PBEsol run on Zr4TiGa [#123] finished: softest optical mode frequency at q = 0 (negative if unstable) = 62.50 1/cm
B3PW91 run on Mg6TeS5 [#8] finished: calculated bandgap = 3.66 eV
rSCAN run on B1 zinc oxide, uniaxial strain ε = +0.75% along [001] finished: calculated Eg^dir = 2.801 eV [experiment: unstrained ZnO (wurtzite, P63mc): band gap 3.37 eV (bulk)]
PET-OMAD-S+D3(BJ) (machine-learned potential) run on BaMgSnSe4 [#125] finished: mean atomic volume = 28.5 Å3/atom
HSE06 run on Ca2Rh [#225] finished: mean atomic volume = 27.7 Å3/atom
r²SCAN run on Cs2RbGaF6 [#12] finished: heat of formation = -3.07 eV atom⁻¹
DD-RSH-CAM run on thortveitite-type scandium disilicate, ε_biax = +1.5% in the (100) plane finished: calculated Eg^dir = 8.870 eV
r2SCAN+D3(BJ) run on Ba4SbTe2Cl [#139] finished: calculated bandgap = 0.85 eV
mBEEF run on Ti3InB [Pm-3m] finished: heat of formation = -0.45 eV atom⁻¹
MACE-MPA-0 (machine-learned potential) run on TaCo3S4 [P-43m] (remark: not the ground state) finished: Hill shear modulus = 31.51 GPa, Young's modulus (Voigt–Reuss–Hill average) = 81.29 GPa, C11 = 124.6 GPa, C12 = 34.45 GPa, C44 = 24.71 GPa, Poisson's ratio (Voigt–Reuss–Hill average) = 0.290
DD-r2SCANH run on NaO2Cl [C2/c] finished: calculated bandgap = 6.83 eV
PBEsol run on CdSnZn2Te4 [#82] finished: mean atomic volume = 33.1 Å3/atom
PBEsol run on Ru4S3OCl4 [#156] (remark: doubtful: it includes the strain energy of another functional's geometry) finished: heat of formation = -0.45 eV atom⁻¹
LAK run on Lu3InS [#221] finished: mean atomic volume = 25.6 Å3/atom
PET-MAD-S 1.6 (machine-learned potential) run on Li5HF4 [#166], ε_biax = +2% in the (0001) plane finished: mean atomic volume = 8.3 Å3/atom
PBEsol run on ScTiN [#187] (remark: doubtful: the average over energy may be far from the value at the Fermi level itself, and can even change the other way) finished: electronic density of states near the Fermi level (within about 0.2 eV) = 0.488 states/eV per atom
HSE06 run on scandium monotelluride (ScTe) [#194], external pressure of 3 GPa finished: calculated bandgap = 0.00 eV
TASK run on Sr2HfSnO6 [C2/m] (remark: doubtful) finished: hole effective mass mh* harmonically averaged over directions = 1.962 m_e
BLYP run on Nb2CuAg3 [#187] (remark: doubtful: it includes the strain energy of another functional's geometry) finished: heat of formation = 0.27 eV atom⁻¹
PET-OMAD-S (machine-learned potential) run on RhSi2 [#225] finished: longitudinal wave velocity of the polycrystalline aggregate = 5.997 km s⁻¹, polycrystalline shear wave velocity = 2.452 km s⁻¹, θD from elastic constants = 335.9 K
RS-DDH run on β-cristobalite silica [#122], uniaxial strain ε = +2% along [100] finished: calculated Eg^dir = 10.12 eV [experiment: unstrained SiO2 (P42/mnm): optical gap 8.75 eV (single crystal, 290 K, optical absorption threshold)]
r²SCAN run on CaHfCu4Al2 [#187] finished: room-temperature resistivity = 22.7 μΩ·cm
PBEsol run on ZrNbN2 [#12] finished: mean atomic volume = 11.1 Å3/atom
PET-OMat-S (machine-learned potential) run on ordered GaMo0.5W0.5O4F [#115] finished: mean atomic volume = 13.8 Å3/atom